compound & space group & system & expt. & method & remark & result \\
\hline
(001)-oriented MgCu$_{6}$Al$_{6}$ surface & Immm & - & - & r²SCAN & - & γ$_{surf}$ 1.25 J/m2 \\
(010)-oriented wurtzite-derived CdGeN$_{2}$ surface & - & - & - & r2SCAN+rVV10 & - & γ$_{surf}$ 1.85 J/m2 \\
Sc$_{3}$ZnO & Cmcm & - & - & r²SCAN & - & volumetric mass density 4.32 g/cm³; formation energy ΔE$_{cp}$ relative to the most competing phases 31 meV/atom; cohesive energy (E$_{coh}$) 4.77 eV atom⁻¹; electronic density of states at the Fermi level N(E$_{F}$) 0.44 per eV per atom \\
Co(H$_{2}$PO$_{2}$)Cl·H$_{2}$O & Pbca & - & volume 11.50 Å³/atom (diffraction) & r²SCAN & - & cell volume per atom 11.6 Å³/atom \\
(010)-oriented Bi$_{2}$MgO$_{5}$ surface & Pbca & - & - & r²SCAN & - & molecular H$_{2}$ adsorption energy (DFT, r2SCAN) -0.06 eV \\
Zr$_{10}$In$_{3}$Bi$_{3}$ & P$\bar{6}$2m & - & - & r²SCAN & - & bulk modulus B 104 GPa \\
NaV$_{3}$O$_{8}$ & P2$_{1}$/m & - & volume 14.65 Å³/atom (diffraction) & HSE & - & cell volume per atom 12.6 Å³/atom \\
C40 VSi2 & P6422 & - & volume 12.82 Å³/atom (diffraction) & GGA-PBEsol & - & cell volume per atom 12.4 Å³/atom \\
RuBe$_{8}$Ge$_{3}$Si$_{4}$P$_{16}$ & I$\bar{4}$ & - & - & r²SCAN & - & ΔH$_{f}$ -0.36 eV atom⁻¹ \\
Cu$_{4}$TiTe$_{4}$ & P$\bar{4}$3m & - & - & r²SCAN & - & volumetric mass density 6.30 g/cm³; formation energy ΔE$_{cp}$ relative to the most competing phases 13 meV/atom; cohesive energy (E$_{coh}$) 3.60 eV atom⁻¹ \\
(111)-oriented Pt$_{3}$Al surface & Pm$\bar{3}$m & - & - & r²SCAN & - & vacuum work function 5.09 eV \\
(301)-oriented Ta$_{8}$Zn surface & I4/mmm & slab: large & - & r²SCAN & - & ΔE_O* (r2SCAN) -2.969 eV \\
(210)-oriented DyPdSn surface & Pnma & - & - & r²SCAN & - & γ$_{surf}$ 1.19 J/m2 \\
Sc$_{2}$ZrN$_{3}$ & Immm & compare: elements & - & DFT-LDA & - & V$_{LDA}$ 11.08 Å³/atom; E$_{f}$ (LDA) -2.301 eV atom⁻¹ \\
MnGe2Se4 & P-1 & - & - & r2SCAN+rVV10 & - & bulk modulus B 30 GPa \\
GaSb15Br48 & Cm & (001) surface & - & r2SCAN+rVV10 & - & γ$_{surf}$ 0.13 J/m2 \\
Y$_{2}$CuGeBi & P6$_{3}$/mmc & - & - & r²SCAN & - & magnetic moment 0.00 μ_B/atom \\
TbRhGe & Pnma & - & - & r²SCAN & - & modulus of rigidity 57 GPa; Young's modulus E 149 GPa \\
CaZn$_{11}$ & I4$_{1}$/amd & - & - & r²SCAN & - & modulus of rigidity 55 GPa; Young's modulus E 135 GPa \\
Cu2HgSnTe3S & Cm & neutral Vac_S, S-rich growth conditions & - & r2SCAN+rVV10 & - & formation enthalpy 1.88 eV \\
(010)-oriented MgTeO$_{4}$ surface & P2/c & - & - & HSE06, as a correction to r2SCAN+rVV10 & about 0.4 eV more on a face of like energy & ionization energy I from DFT-HSE06 8.47 eV; depth of the HSE06 conduction band edge below the vacuum level at the most stable surface 4.54 eV \\
InRuO$_{4}$ & P2/c & - & - & r²SCAN & - & volumetric mass density 6.65 g/cm³; formation energy ΔE$_{cp}$ relative to the most competing phases -2 meV/atom; cohesive energy (E$_{coh}$) 4.72 eV atom⁻¹ \\
GdNi$_{2}$Cd & Pmma & - & - & r²SCAN & - & ΔH$_{f}$ -0.32 eV atom⁻¹ \\
Ti3VAl2N2 & P3m1 & - & - & r²SCAN & - & magnetic moment 0.00 μ_B/atom \\
Sc2InTe4 & Cmcm & - & - & r²SCAN & - & bulk modulus B 44 GPa \\
(131)-oriented Bi$_{2}$TeO$_{6}$ surface & Cmce & - & - & band alignment in G0W0 (on r2SCAN's bands) & the crystal distorts in a learned potential & E$_{vac}$ − E$_{VBM}$ at the G0W0 level 7.89 eV; EA (G0W0) 4.62 eV \\
Sn$_{7}$MoO$_{16}$ & P$\bar{1}$ & - & - & r²SCAN & - & cell volume per atom 11.0 Å³/atom \\
(102)-oriented ThMn$_{2}$Si$_{2}$ surface & I4/mmm & - & - & r²SCAN & - & vacuum work function 3.60 eV \\
(110)-oriented rutile ZnF$_{2}$ surface & - & - & - & r²SCAN & - & ionization potential 8.40 eV \\
rutile-type CrO$_{2}$ & - & - & saturation moment per atom 0.677 μB (0 K) & r2SCAN+U & - & magnetic moment 0.67 μ_B/atom \\
ZnInGeAs$_{3}$ & Cm & - & - & QSGW & - & calculated bandgap energy 0.47 eV \\
(010)-oriented NbSe$_{5}$ surface & Cmcm & - & - & r2SCAN+rVV10 & - & γ$_{surf}$ 0.15 J/m2 \\